Within HSE06, Sn2SeS (Pmc21) is found to have a ΔHf of -0.43 eV per atom.

Within r2SCAN, NaBBr4 (I-42m) is found to have a V/N of 28.9 Å3/atom.

Ba3Cu2(CN2)N2 (P-4m2, no. 115) was studied in HSE06, where its calculated band gap Eg equals 1.14 eV.

Lu2PS (P4/mmm, no. 123) was studied in r2SCAN, where its density ρ equals 8.53 g/cc, its formation energy with respect to competing phases equals -1 meV per atom, its cohesive energy (E_coh) equals 5.76 eV per atom and its density of states at the Fermi energy equals 0.26 per eV per atom.

Within r2SCAN+rVV10, Li2SnSe3 (Cc) is found to have a wavenumber of the lowest optical phonon at the Γ point of 43 cm⁻¹ and a highest optical phonon frequency for q → 0 including the nonanalytic term of 398 cm⁻¹.

When InBr (Cmcm) is measured, the smallest direct gap is 2.33 eV (2 K, polarised reflection). InBr (indium(I) bromide) (Cmcm, no. 63) was studied in r2SCAN, where its calculated min. direct gap equals 1.63 eV.

InGaS3 (R3m, no. 160) was studied in r2SCAN+rVV10, where its mean in-plane effective mass of electrons me* equals 0.18 m0.

CaFeO2 (P-4m2) was studied in HSE06, where its calculated min. direct gap equals 2.18 eV.

Within r2SCAN, KSnGeH (R3m) is found to have a density ρ of 3.70 g/cc, a formation energy with respect to competing phases of 16 meV per atom and a cohesive energy (E_coh) of 2.77 eV per atom.

Within r2SCAN, Ca2TiGeO6 (P21/m, no. 11) is found to have a density ρ of 4.58 g/cc, a formation energy with respect to competing phases of 20 meV per atom and a cohesive energy (E_coh) of 5.95 eV per atom.

LiHCl2 (Pmn21) was studied in HSE06, where its calculated band gap Eg equals 7.51 eV.

Within r2SCAN+rVV10, CsAu2Zn (R-3m) is found to have a V/N of 28.7 Å3/atom.

NbRuB3 (Cmcm, no. 63) was studied in r2SCAN, from the optical spectrum, where its free-carrier plasma frequency ωp equals 4.27 eV.

K2InBr3 (I4/mmm, no. 139) was studied in vdW-DF-cx, where its ΔHf equals -1.40 eV per atom.

Within PET-OMAD, anharmonic (SCPH), static frequency at 300 K (on a structure that the potential relaxed and DFT didn't), AgPbI3 (R3c, no. 161) (temperature: 300) is found to have a static frequency of the lowest Γ-point optical phonon at 300 K from SCPH with a machine-learned potential of 20 cm⁻¹.

CaOs2Si2 (I4/mmm, no. 139) was studied in PBEsol, where its electron-phonon resistivity at 300 K equals 20.6 μΩ-cm.